Formula; Symmetry; System; Functional; Remark; Result; measured
orthorhombic tungstia; Pbca; -; r²SCAN; -; volume 13.7 Å³ per atom; WO3 (P21/c): volume = 13.22 Å³/atom (diffraction)
trigonal calcium nitride fluoride; P3̄m1; -; SevenNet-0+D3(BJ) (machine-learned potential); -; "shear modulus (Hill average) 22.28 GPa; Young's modulus (Hill average) 60.27 GPa; elastic constant C11 139.9 GPa; elastic constant C12 52.62 GPa; elastic constant C13 14.93 GPa; elastic constant C33 169.2 GPa"; -
trigonal Bi₈Se₃Te; P3m1; -; r²SCAN; -; density of states within about 0.4 eV of the Fermi level 0.463 states/eV per atom; -
hcp Cd; P63/mmc; -; LAK; -; density of states within about 0.2 eV of the Fermi level 0.228 states/eV per atom; -
MgZn4O5; P63mc; -; MACE-MPA-0 (machine-learned potential); -; elastic Debye temperature 420.8 K; -
orthorhombic O₉Pb₃Ti₂Zr; Pmm2; +2% biaxial strain parallel to (001); PBEsol; doubtful; mean electron mass 1.08 electron masses; -
orthorhombic gallium(III) phosphate; C222₁; -; MACE-MPA-0 (machine-learned potential); -; energy of formation -2.31 eV per atom; GaPO4 (trigonal, P3121): formation enthalpy = -1413 kJ/mol
rhombohedral calcium subnitride; R3̄m; -; PBEsol; -; volume 23.2 Å³ per atom; volume = 24.02 Å³/atom (298 K, diffraction)
tetragonal BST 50/50; P4/mmm; P = 1.5 GPa; PBE; -; "lattice constant a 5.624 Å; lattice constant c 3.971 Å; density 5.509 g/cm³; mean distance to the nearest neighbour 2.150 Å; shortest distance from Ti to its first shell of neighbours 1.985 Å; longest distance from Ti to its first shell of neighbours 1.989 Å"; -
rhombohedral Bi2Se3; R-3m; -2% biaxial strain in the (0001) plane; optB88-vdW; -; calculated band gap 0.46 eV; unstrained Bi2Se3 (quintuple-layer structure, R-3m): band gap = 0.3 eV (ARPES)
orthorhombic AlCsSeTe; Fmmm; uniaxial ε_[010] = +3%, ε⊥ = 0; PBE; doubtful; hole mass (harmonic mean over directions) 0.640 m_e; -
NaLiGa2Se4; C2221; +0.5% uniaxial strain along [010]; r²SCAN+D3(BJ)-ATM; -; calculated smallest direct gap 2.447 eV; -